| Formula | Space group | Case | measured | Functional | Remark | Result |
|---|---|---|---|---|---|---|
| periclase (MgO) | - | Mg-site Au (Au_Mg), 3.7% Au doping | undoped MgO (Fm-3m): band gap = 7.8 eV | DFT (LDA) | - | computed largest gap near EF 1.965 eV; computed energy of the lowest unoccupied state relative to the highest occupied state 0.354 eV |
| NiFeSi2 (100) surface | P21 | t_film = 4.5 Å | - | DFT-PBE | doubtful: the gap is so narrow that the bands may be crossed or inverted | computed direct band gap 0.265 eV |
| MgSnO2 | P21/m | neutral Sn interstitial (Sn_i), 32-atom simulation cell | - | DFT-PBEsol | - | maximum host-atom displacement Δr_max 1.754 Å |
| AlGaN2 (11-20) surface | P3m1 | t_film = 6.3 Å | - | DFT-PBE | - | EA 3.7 eV |
| CsAlO2 | Fd-3m | Sn substituting for Al, 1 in 8 | - | DFT-HSE06 | - | computed largest gap near EF 3.647 eV; computed energy of the lowest unoccupied state relative to the highest occupied state 0.967 eV; net spin magnetic moment per cell 0.999 Bohr magnetons; maximum local spin moment 0.242 Bohr magnetons |
| 6H-ZnS (10-10) surface | P63mc | t_film = 4.4 Å | bulk ZnS (6H, P63mc): band gap = 3.84 eV | DFT (LDA) | - | computed direct band gap 0.665 eV |
| GaInPAs | P3m1 | In-site Zn (Zn_In) (next to 3 As and 1 P), 1/8 substitution | - | DFT-PBE | - | computed energy of the lowest unoccupied state relative to the highest occupied state 0.000 eV |
| Ag | R-3m | - | - | DFT (LDA) | - | electronic density of states near the Fermi level (within about 0.2 eV) 0.281 states/eV per atom; ⟨vF⟩ 13.10 10⁵ m/s |
| CdI2-type MgBr2 | - | sheet, 2-layer | - | PBE+D3(BJ) | - | E_vac − E_VBM 7.3 eV |
| SnTiO4 (100) surface | I-4m2 | t_film = 3.8 Å | - | DFT-PBE | - | EA 4.7 eV |
| NbSTe | R3m | - | - | PET-OMat-S (machine-learned potential) | doubtful: it includes the strain energy of another functional's geometry | ΔEf -0.7 eV atom⁻¹ |
| La4TeS3O4 | Cm | - | - | DFT-PBE | - | average distance between each S atom and its closest neighbour 2.240 Å; average distance between each Te atom and its closest neighbour 2.439 Å |
| Al3Na7O8 | P-1 | Al-site Si (Si_Al) (site 2 of 3), 1/6 substitution | - | SevenNet-0+D3(BJ) (machine-learned potential) | - | substitution energy E_sub 0.2 eV |
| rock-salt HfN (001) surface | - | t_film = 9.1 Å | - | DFT-PBE | - | electronic density of states near the Fermi level (within about 0.2 eV) 0.443 states/eV per atom |
| half-Heusler NiTiSi (110) surface | - | t_film = 9.8 Å | - | DFT-PBEsol | - | surface formation energy 2.6 J m⁻² |
| ZrPd12Ge2Si3 | P-6 | - | - | DFT-PBE | - | computed energy band gap 0.0 eV |